compound & space group & system & functional & result & measured \\
\hline
InCuSe$_2$ & #166 & - & PET-MAD-S 1.6 (machine-learned potential) & single-crystal elastic constant C44 3.80 GPa; ν$_{VRH}$ 0.393 & InCuSe2 (I-42d): Poisson's ratio = 0.35 (polycrystal, 295 K, from pulse-echo speeds of sound) \\
Al$_2$P$_2$Se$_5$S & #8 & - & rVV10 & formation energy per atom -0.35 eV per atom & - \\
WPd$_3$ & #139 & [110] axis strained by +2%, remaining dimensions unchanged & TM & density of states within about 0.2 eV of the Fermi energy 0.683 states/eV per atom; Fermi velocity averaged over the Fermi surface 3.771 10⁵ m/s; strain energy 7.165 meV per atom; uniaxial stress (tension positive) 7.722 GPa & - \\
Zr8Pt2AgAu & I4/mmm & - & r2SCAN-L & density of states within about 0.4 eV of the Fermi energy 0.649 states/eV per atom & - \\
RhSn$_2$ & #140 & - & DFT (PBEsol) & bulk resistivity at room temperature 16.6 micro-ohm cm & - \\
orthorhombic BaH$_2$ & - & - & r2SCAN meta-GGA & θ$_D$ from elastic constants 261.0 K & - \\
Ba2BiNbO6 & C2/m & - & HSE06 hybrid DFT & computed minimum direct band gap 3.190 eV & Ba2BiNbO6 (double perovskite, R-3): smallest direct gap = 3.24 eV (film, UV-vis transmission and reflection) \\
Sn3STe2 & C2/m & on the lattice of Ge3STe2 & WC & computed bandgap 0.00 eV & - \\